With GGA-PBEsol, we obtain for HgHfBr6 (R-3) (on the lattice of HgHfCl6) a ⟨d_NN⟩ of 2.572 Å and a mean distance d_avg of the 2 nearest atoms from the Br site of 2.635 Å.
With rVV10, we obtain for AgPCO (P21/m, no. 11) a ΔH_f of -0.19 eV atom⁻¹.
With GGA-PBEsol, we obtain for In2AuSn2 (P3m1, no. 156) an electron-phonon resistivity at 300 K of 18.1 μΩ-cm.
Calculations on InGa6P5As2 (R3m) (-0.75% uniaxial strain along [11-20]) with HSE06 yield a mean strain normal to the load axis of 0.165 %.
Calculations on PbSnSSe (P2/m) with LDA yield a V/N of 25.1 Å3/atom.
With r2SCAN+D3(BJ)-ATM+SOC, we obtain for NbZrCN (Pmm2, no. 25) a V/N of 11.6 Å3/atom.
Experiment gives unstrained CuBiOTe (P4/nmm) a band gap of 0.4 eV (optical measurement). Calculations on CuBiOTe (P4/nmm, no. 129) (uniaxial strain ∥ [100]: -1.5%) with rev-vdW-DF2 yield a computed VBM–CBM gap of 0.00 eV.
With GGA-PBEsol, we obtain for ZrTa2Pd3Zn6 (Imm2, no. 44) a bulk modulus K of 159 GPa.
With mBEEF, we obtain for Ti2Ge (Fmmm, no. 69) an electronic DOS in a window of about ±0.4 eV centered on the Fermi energy of 0.888 states/eV per atom.
With optB88-vdW, we obtain for Hf2Nb2CN (Cmmm, no. 65) (lattice parameters set to Hf2Zr2CN values) a computed VBM–CBM gap of 0.00 eV.
With PET-MAD-S 1.6 (machine-learned potential), we obtain for Sr6SnS8 (Fm-3m, no. 225) a lowest optical-branch frequency at the BZ center (negative for an imaginary mode) of 77.15 cm-1.
In experiments on TaPt2 (Cmcm), the volume is 15.90 Å³/atom (diffraction). With GAM, we obtain for TaPt2 (I4/mmm, no. 139) a V/N of 16.4 Å3/atom.
Calculations on Ca2NBr (R3m, no. 160) with GGA-PBEsol (remark: without LO-TO splitting) yield a maximum zone-center phonon frequency (no LO-TO splitting) of 418 cm-1.
Calculations on Pb7Sn3 (C2/m, no. 12) (+2% (001) biaxial strain) with GGA-PBEsol yield an electronic DOS in a window of about ±0.2 eV centered on the Fermi energy of 0.503 states/eV per atom and a half-trace of the in-plane stress tensor (compression negative) of 1.434 GPa.
With r2SCAN+SOC, we obtain for SrWS4 (I41/a, no. 88) an electron effective mass of 0.94 m_e.
In experiments on CaWO4 (I41/a), the formation enthalpy is -1645.2 kJ/mol (single crystal, 298 K). Calculations on CaWO4 (P2/c) with HSE06 (remark: doubtful: it includes the strain energy of another functional's geometry) yield a ΔH_f of -2.65 eV atom⁻¹.
Calculations on In2Al2GaN4As (Imm2, no. 44) with SevenNet-l3i5 (machine-learned potential) (remark: without LO-TO splitting) yield a maximum zone-center phonon frequency (no LO-TO splitting) of 589 cm-1.
Calculations on Hf5S (C2/m) with r²SCAN yield an electronic DOS in a window of about ±0.2 eV centered on the Fermi energy of 0.889 states/eV per atom.
With rVV10, we obtain for YTiO (P4/nmm, no. 129) an electronic DOS in a window of about ±0.2 eV centered on the Fermi energy of 0.960 states/eV per atom, an isotropic shear modulus μ (Hill approximation) of 68.23 GPa, a Hill-averaged Young's modulus of 174.0 GPa, an elastic stiffness c11 of 195.8 GPa, an elastic stiffness c12 of 120.7 GPa and an elastic stiffness c13 of 74.87 GPa.
With MS-PBEl, we obtain for CaSe3 (Pc) a computed VBM–CBM gap of 0.69 eV.
Calculations on ZrCuIn2 (P4/mmm, no. 123) with r²SCAN yield an electronic DOS in a window of about ±0.2 eV centered on the Fermi energy of 0.349 states/eV per atom and an avg. Fermi velocity v_F of 6.197 10⁵ m/s.
Calculations on CuInSn (R-3m, no. 166) with HSE06 yield a computed VBM–CBM gap of 0.00 eV.
Calculations on Na2LiSb (F-43m, no. 216) with DD-RSH-CAM yield a computed minimum direct band gap of 1.530 eV.
With r²SCAN, we obtain for In2AlGa3As6 (P1, no. 1) (lattice parameters set to In2AlGa3P6 values) (remark: without LO-TO splitting) a maximum zone-center phonon frequency (no LO-TO splitting) of 413 cm-1.